{"compound": "In2Ga2STe3", "space_group": "#156", "system": "Mg substituting for In (next to 1 In and 3 S), 12.5% Mg doping", "method": "PBE0", "remark": "doubtful", "net spin moment of the cell [μB]": 0.500, "largest spin moment on one atom [μB]": 0.093}
{"compound": "NbCu", "space_group": "#194", "method": "DFT (PBEsol)", "remark": "doubtful", "density of states within about 0.2 eV of the Fermi level [states/eV per atom]": 0.604, "mean Fermi velocity [10⁵ m/s]": 2.841}
{"compound": "MgZnSiO4", "space_group": "Imma", "system": "Li substituting for Zn, 1 in 4", "method": "DFT (PBEsol)", "calculated widest gap near the Fermi level [eV]": 3.615, "calculated gap between filled and empty levels [eV]": 0.000}
{"compound": "4H-carborundum", "system": "(10-10) surface, H-terminated 8.0 Å slab", "method": "DFT (PBE)", "ionization energy [eV]": 5.02}
{"compound": "Mg2ZnO3", "space_group": "#139", "system": "ε_biaxial = +0.75%, strain plane (001)", "method": "hybrid DFT (HSE06)", "calculated widest gap near the Fermi level [eV]": 4.248, "calculated gap between filled and empty levels [eV]": 4.248}
{"compound": "BaTaSbO6", "space_group": "#149", "system": "(11-20) surface, 10.7-Å-thick slab", "method": "DFT (PBEsol)", "ionization energy [eV]": 7.23}
{"compound": "NiSi (nickel monosilicide)", "space_group": "#59", "system": "(010) surface, 9.8-Å-thick slab", "method": "PW91", "remark": "doubtful: it includes the strain energy of another functional's geometry", "surface energy [J/m²]": 1.55}
{"compound": "Nb3Sb", "space_group": "P42/mmc", "system": "Ti substituting for Nb (site 2 of 2), under -1.6% of biaxial strain in the (001) plane, 16.7% Ti", "method": "DFT-LDA", "remark": "doubtful", "density of states within about 0.4 eV of the Fermi level [states/eV per atom]": 0.797}
{"compound": "HfTiZr2O8", "space_group": "#2", "method": "LAK", "volume [Å³ per atom]": 12.4}
{"compound": "WMoSSe3", "space_group": "#156", "system": "neutral Mo vacancy, 24-atom supercell, elemental reference states", "method": "PET-MAD-S 1.6 (machine-learned potential)", "remark": "doubtful: it includes the strain energy of another functional's geometry", "formation energy [eV]": 4.82}
{"compound": "Ti6AlTlN2", "space_group": "#225", "method": "DFT (PBE)", "volume [Å³ per atom]": 14.5}
{"compound": "TaAsCl", "space_group": "#160", "system": "2D sheet, 1L", "method": "PET-MAD-S 1.6 (machine-learned potential)", "remark": "doubtful: it includes the strain energy of another functional's geometry", "formation energy [eV per atom]": -0.62}
{"compound": "CaHfO2F2", "space_group": "#160", "system": "(11-20) surface, 7.3-Å-thick slab", "method": "DFT (PBE)", "electron affinity [eV]": 1.14}
{"compound": "cubic BaSnO3", "space_group": "Pm-3m", "system": "Al substituting for Sn, 1 in 8", "method": "DFT (PBE)", "lattice constant a [Å]": 4.154, "mean distance from the doped site to its 6 nearest neighbours [Å]": 2.009, "change in volume per atom [%]": -1.783}
{"compound": "Pb2SeSO6", "space_group": "#6", "method": "SevenNet-l3i5 (machine-learned potential)", "formation energy [eV per atom]": -1.17}
{"compound": "CrMo3C2N2", "space_group": "#187", "method": "SevenNet-l3i5 (machine-learned potential)", "bulk modulus [GPa]": 357}
{"compound": "HfTiCl8", "space_group": "#3", "method": "PBE+D3(BJ)", "volume [Å³ per atom]": 25.9}
{"compound": "Cu3CdAl8", "space_group": "#65", "system": "neutral Al vacancy (next to 6 Al, 1 Cd and 3 Cu), cell size N_atoms = 24", "method": "DFT (PBEsol)", "density of states within about 0.4 eV of the Fermi level [states/eV per atom]": 0.315}
{"compound": "Li2Nb2N3F3", "space_group": "C2", "method": "DFT (PBEsol)", "lattice constant a [Å]": 9.282, "lattice constant b [Å]": 5.327, "lattice constant c [Å]": 5.671, "density [g/cm³]": 4.264, "mean distance to the nearest neighbour [Å]": 1.894, "β of the conventional cell [°]": 123.9}
{"compound": "GeSiN2O", "space_group": "#9", "method": "PBE+D3", "calculated widest gap near the Fermi level [eV]": 3.771, "calculated gap between filled and empty levels [eV]": 3.771}
{"compound": "In2Al8P5SbAs4", "space_group": "#8", "method": "rSCAN", "remark": "doubtful: it includes the strain energy of another functional's geometry", "energy of mixing from In2Al8P5Sb5 and In2Al8P5As5 in the Cm structure [meV/atom]": 6.411}
{"compound": "cubic perovskite yttrium monoaluminate", "method": "DFT (PBEsol)", "volume [Å³ per atom]": 9.9, "experimental value": "YAlO3 (P63/mmc): volume = 12.34 Å³/atom (diffraction)"}
{"compound": "cubic perovskite cesium cadmium tribromide", "space_group": "#221", "method": "MACE-MPA-0 (machine-learned potential)", "volume [Å³ per atom]": 36.0, "experimental value": "volume = 30.28 Å³/atom (diffraction)"}
{"compound": "Janus SnSSe", "space_group": "P3m1", "method": "hybrid DFT (HSE06)", "calculated band gap [eV]": 1.44, "experimental value": "SnSSe (alloy, P-3m1): band gap = 1.59 eV (nanostructure, diffuse reflectance)"}